PBE+D3(BJ) predicts that tetragonal K₄SrSe₂F₂ in P4/mmm (+2.4% uniaxial strain along [001]) has a cell length a of 4.703 Å, a lattice parameter c of 14.98 Å, a volumetric mass density of 2.206 g/cm³, a mean nearest-neighbour (NN) spacing of 2.766 Å, a minimum distance from K to its nearest neighbors of 2.518 Å and a longest K bond length in the first coordination shell of 2.518 Å.
PBE+U gives trigonal lithium cobalt indium fluoride LiCoInF₆ in P321 a cell length a of 9.093 Å and a lattice parameter c of 4.671 Å.
DFT (r2SCAN) gives Pb3Sn2HgS6 in P4mm (at 0.5 GPa) a cell length a of 4.119 Å, a lattice parameter c of 17.58 Å, a volumetric mass density of 6.972 g/cm³, a mean nearest-neighbour (NN) spacing of 2.860 Å and an average of the 2 shortest interatomic distances from the Hg site of 2.903 Å.
DFT (PBE) gives HfZr2N3 in P2/m (+0.75% biaxial strain in the (001) plane) a cell length a of 5.656 Å, a cell length b of 3.257 Å, a lattice parameter c of 7.890 Å, a volumetric mass density of 9.207 g/cm³, a mean nearest-neighbour (NN) spacing of 2.280 Å and a minimum distance from N to its nearest neighbors of 2.261 Å.
DFT (PBEsol) gives orthorhombic indium gallium phosphide InGa₂P₃ in Imm2 (-1% biaxial strain in the (001) plane) a cell length a of 3.897 Å, a cell length b of 11.71 Å, a lattice parameter c of 5.648 Å, a volumetric mass density of 4.472 g/cm³, a mean nearest-neighbour (NN) spacing of 2.373 Å and a minimum distance from Ga to its nearest neighbors of 2.343 Å.
DFT (r2SCAN) gives tetragonal AlB₃N₄ in P4̄m2 (+1.5% biaxial strain in the (110) plane) a cell length a of 2.678 Å, a lattice parameter c of 7.882 Å, a volumetric mass density of 3.393 g/cm³, a mean nearest-neighbour (NN) spacing of 1.637 Å, a minimum distance from Al to its nearest neighbors of 1.827 Å and a longest Al bond length in the first coordination shell of 1.827 Å.
Measurements on Ba2OI2 (Ibam) find a = 7.472 Å (single crystal, 173 K, single-crystal X-ray diffraction, on the paper's own axes). DFT (PBE) gives Ba2OI2 in Ibam (-0.75% biaxial strain in the (001) plane) a cell length a of 7.702 Å, a cell length b of 13.93 Å, a lattice parameter c of 6.898 Å, a volumetric mass density of 4.885 g/cm³, a mean nearest-neighbour (NN) spacing of 2.964 Å and a minimum distance from Ba to its nearest neighbors of 2.541 Å.
In experiments on unstrained KO3Br (R3m), a = 6.01, c = 8.162 Å (295 K, powder X-ray diffraction) and the density is 3.27 g/cm³. DFT (PBE) gives rhombohedral KO₃Br in R3m (-2% biaxial strain in the (0001) plane) a cell length a of 5.928 Å, a lattice parameter c of 8.984 Å, a volumetric mass density of 3.043 g/cm³, a mean nearest-neighbour (NN) spacing of 1.926 Å, a minimum distance from Br to its nearest neighbors of 1.691 Å and a longest Br bond length in the first coordination shell of 1.691 Å.
DFT (PBEsol) gives orthorhombic Fe-Pt-Pd compound Fe₂PtPd in Cmmm (at 6 GPa) a cell length a of 5.314 Å, a cell length b of 7.385 Å, a lattice parameter c of 2.656 Å, a volumetric mass density of 13.17 g/cm³, a mean nearest-neighbour (NN) spacing of 2.634 Å and a minimum distance from Fe to its nearest neighbors of 2.634 Å.
DFT (PBEsol) gives tetragonal strontium tin zirconium oxide SrSnZr₂O₆ in P4/mmm a cell length a of 4.121 Å, a lattice parameter c of 8.249 Å, a volumetric mass density of 5.745 g/cm³ and a mean nearest-neighbour (NN) spacing of 2.229 Å.
DFT (r2SCAN) predicts that trigonal SnSi₂CGe₂ in P3m1 (+2% biaxial strain in the (0001) plane) has a cell length a of 3.876 Å, a lattice parameter c of 9.279 Å, a volumetric mass density of 4.568 g/cm³, a mean nearest-neighbour (NN) spacing of 2.213 Å, a minimum distance from Ge to its nearest neighbors of 2.381 Å and a longest Ge bond length in the first coordination shell of 2.648 Å.
DFT (PBEsol) gives orthorhombic iron cobalt boride FeCoB₂ in Pmn2₁ a cell length a of 2.987 Å, a cell length b of 5.242 Å, a lattice parameter c of 3.932 Å, a volumetric mass density of 7.357 g/cm³, a mean nearest-neighbour (NN) spacing of 1.954 Å and a minimum distance from B to its nearest neighbors of 1.812 Å.
DFT (PBEsol) predicts that BaSrHf2O6 in P4/mmm has a cell length a of 5.835 Å, a lattice parameter c of 4.124 Å, a volumetric mass density of 8.018 g/cm³, a mean nearest-neighbour (NN) spacing of 2.232 Å, a minimum distance from Sr to its nearest neighbors of 2.899 Å and a longest Sr bond length in the first coordination shell of 2.918 Å.
In the lab, unstrained K2MnF4 (K2NiF4 type, I4/mmm) shows a = 4.174, c = 13.272 Å and a density of 3 g/cm³ (pycnometry). DFT (PBEsol) gives layered perovskite K₂MnF₄ (+1.5% uniaxial strain along [110]) a cell length a of 4.193 Å, a lattice parameter c of 13.07 Å, a volumetric mass density of 3.024 g/cm³, a mean nearest-neighbour (NN) spacing of 2.225 Å, a minimum distance from Mn to its nearest neighbors of 2.090 Å and a longest Mn bond length in the first coordination shell of 2.096 Å.
DFT (PBEsol) predicts that trigonal SnGe₂Te₃ in P3̄m1 (+1% biaxial strain in the (0001) plane) has a cell length a of 4.294 Å, a lattice parameter c of 10.36 Å, a volumetric mass density of 6.492 g/cm³, a mean nearest-neighbour (NN) spacing of 2.997 Å, a minimum distance from Sn to its nearest neighbors of 3.122 Å and a longest Sn bond length in the first coordination shell of 3.122 Å.
rev-vdW-DF2 gives hexagonal CaInNH₂ in P6̄m2 a cell length a of 3.538 Å, a volumetric mass density of 2.794 g/cm³, a mean nearest-neighbour (NN) spacing of 2.200 Å, a minimum distance from Ca to its nearest neighbors of 2.341 Å and a longest Ca bond length in the first coordination shell of 2.341 Å.
PBE+D3(BJ) predicts that monoclinic SbNbCl₈ in C2/m (at 1 GPa) has a cell length a of 10.79 Å, a cell length b of 5.059 Å, a lattice parameter c of 10.42 Å, a volumetric mass density of 3.287 g/cm³, a mean nearest-neighbour (NN) spacing of 2.409 Å and a minimum distance from Nb to its nearest neighbors of 2.289 Å.
In experiments on MgS (Fm-3m), a = 5.19 Å (NaCl, 298 K) and the density is 2.68 g/cm³ (cubic, theoretical density). DFT (PBE) predicts that B1 MgS has a cell length a of 5.224 Å, a volumetric mass density of 2.627 g/cm³, a mean nearest-neighbour (NN) spacing of 2.612 Å, a minimum distance from S to its nearest neighbors of 2.612 Å and a longest S bond length in the first coordination shell of 2.612 Å.
PBE+U predicts that orthorhombic gadolinium iron carbide Gd₂FeC₄ in Ibam has a cell length a of 7.496 Å, a cell length b of 9.861 Å and a lattice parameter c of 5.096 Å.
DFT (PBE) predicts that HfZr4N5 in R-3m (+1% biaxial strain in the (0001) plane) has a cell length a of 3.274 Å, a lattice parameter c of 39.37 Å, a volumetric mass density of 8.361 g/cm³, a mean nearest-neighbour (NN) spacing of 2.289 Å, a minimum distance from Zr to its nearest neighbors of 2.297 Å and a longest Zr bond length in the first coordination shell of 2.337 Å.
PBE+D3(BJ) predicts that trigonal Ta₂Mo₂S₇Se in P3m1 (-0.75% biaxial strain in the (0001) plane) has a cell length a of 3.219 Å, a lattice parameter c of 24.24 Å, a volumetric mass density of 6.545 g/cm³, a mean nearest-neighbour (NN) spacing of 2.439 Å, a minimum distance from Se to its nearest neighbors of 2.525 Å and a longest Se bond length in the first coordination shell of 2.525 Å.
In experiments on K3NaS2O8 (aphthitalite, P-3m1) at ambient pressure, a = 5.66, c = 7.3 Å. In experiments on K3NaS2O8 (glaserite (aphthitalite), P-3m1) at ambient pressure, the density is 2.7 g/cm³. DFT (PBEsol) predicts that trigonal K₃NaS₂O₈ in P3̄m1 (at 10 GPa) has a cell length a of 5.329 Å, a lattice parameter c of 6.912 Å, a volumetric mass density of 3.247 g/cm³, a mean nearest-neighbour (NN) spacing of 1.748 Å, a minimum distance from K to its nearest neighbors of 2.440 Å and a longest K bond length in the first coordination shell of 2.652 Å.
DFT (PBEsol) gives rhombohedral K₄Cl₃Br in R3̄m a cell length a of 4.466 Å, a lattice parameter c of 43.83 Å, a volumetric mass density of 2.254 g/cm³, a mean nearest-neighbour (NN) spacing of 3.147 Å, a minimum distance from K to its nearest neighbors of 3.134 Å and a longest K bond length in the first coordination shell of 3.239 Å.
DFT (PBE) predicts that HoMn6Sn4Ge2 in P6/mmm has a cell length a of 5.341 Å and a lattice parameter c of 8.707 Å.
Experimentally, LaCrGe3 (P63/mmc) has a = 6.2, c = 5.766 Å (295 K, diffraction). DFT (PBE) gives hexagonal lanthanum chromium germanide LaCrGe₃ in P6₃/mmc (spins alternating (0001) planes) a cell length a of 6.217 Å, a lattice parameter c of 5.813 Å, a volumetric mass density of 6.977 g/cm³ and a mean nearest-neighbour (NN) spacing of 2.647 Å.
In experiments on unstrained MoN (hexagonal), the density is 9.18 g/cm³ (theoretical (full) density). DFT (PBEsol) predicts that MoN in P63/mmc (-0.8% uniaxial strain along [0001]) has a cell length a of 2.838 Å, a lattice parameter c of 11.22 Å, a volumetric mass density of 9.329 g/cm³, a mean nearest-neighbour (NN) spacing of 2.143 Å, a minimum distance from Mo to its nearest neighbors of 2.128 Å and a longest Mo bond length in the first coordination shell of 2.187 Å.
Measurements on unstrained Ge (cubic, Fd-3m) find a density of 5.323 g/cm³ (298 K). DFT (PBE) gives R8 Ge in R3̄ (+1.6% biaxial strain in the (0001) plane) a cell length a of 10.18 Å, a lattice parameter c of 5.913 Å, a volumetric mass density of 5.459 g/cm³, a mean nearest-neighbour (NN) spacing of 2.524 Å, a minimum distance from Ge to its nearest neighbors of 2.513 Å and a longest Ge bond length in the first coordination shell of 2.572 Å.
When Sb (R-3m) is measured, a = 4.31, c = 11.279 Å (arsenic structure, 299 K, X-ray diffraction) and the density is 6.62 g/cm³ (as-cast). DFT (PBE) predicts that rhombohedral Sb has a cell length a of 4.379 Å, a lattice parameter c of 11.47 Å, a volumetric mass density of 6.365 g/cm³, a mean nearest-neighbour (NN) spacing of 2.954 Å and a shortest Sb–X distance (X any atom) of 2.954 Å.
PBE+U gives orthorhombic gadolinium iridium germanide Gd₄Ir₃Ge₈ in Pmm2 a cell length a of 4.277 Å, a cell length b of 4.294 Å and a lattice parameter c of 16.76 Å.
DFT (PBEsol) gives monoclinic PtNi₇Ge₂Si₆ in Pm (+2.4% biaxial strain in the (010) plane) a cell length a of 5.349 Å, a cell length b of 3.275 Å, a lattice parameter c of 11.63 Å, a volumetric mass density of 7.493 g/cm³, a mean nearest-neighbour (NN) spacing of 2.310 Å and a minimum distance from Si to its nearest neighbors of 2.248 Å.
DFT (PBE) gives orthorhombic indium gallium aluminum phosphide In₂GaAl₄P₇ in Imm2 a cell length a of 3.977 Å, a cell length b of 27.86 Å, a lattice parameter c of 5.635 Å, a volumetric mass density of 3.320 g/cm³ and a mean nearest-neighbour (NN) spacing of 2.407 Å.
DFT (PBE) predicts that rhombohedral B₂NP in R3m has a cell length a of 2.914 Å, a lattice parameter c of 14.47 Å, a volumetric mass density of 3.118 g/cm³, a mean nearest-neighbour (NN) spacing of 1.694 Å, a minimum distance from N to its nearest neighbors of 1.584 Å and a longest N bond length in the first coordination shell of 1.754 Å.